Computed values

formula  space group  system  functional  remark  result  measured
B2 TiAu  -  pressure: 7.5 GPa  r²SCAN+rVV10  -  average DOS within approximately ±0.2 eV of the Fermi level 0.770 states/eV per atom; average Fermi velocity 3.618 10⁵ m/s; DOS spin polarization near E_F 19.97 %; maximum local spin moment 0.852 μ_B  TiAu (Pmma): ordered moment = 0.15 μB (for Ti, at 2 K, by neutron diffraction, on a polycrystal)
Ni3Te4  R-3m  at 10 GPa  optB88-vdW  -  average DOS within approximately ±0.2 eV of the Fermi level 0.656 states/eV per atom  -
tetragonal TiNbN2  #123  under biaxial strain of +0.8% in the (001) plane  LDA  -  average DOS within approximately ±0.2 eV of the Fermi level 0.478 states/eV per atom; average Fermi velocity 7.718 10⁵ m/s; half-trace of the in-plane stress tensor (compression negative) 5.945 GPa  -
orthorhombic Fe2Co3MnNi2  #65  -  PBEsol  not the ground state  average DOS within approximately ±0.2 eV of the Fermi level 1.325 states/eV per atom; DOS spin polarization near E_F 19.77 %; maximum local spin moment 2.219 μ_B; magnetocrystalline anisotropy energy (positive for an easy axis) 0.016 meV atom⁻¹; volumetric magnetocrystalline anisotropy K_mc (positive for easy axis, negative for easy plane) 0.251 MJ/m³; orbital moment m_orb of the most strongly magnetic element 0.045 μ_B  -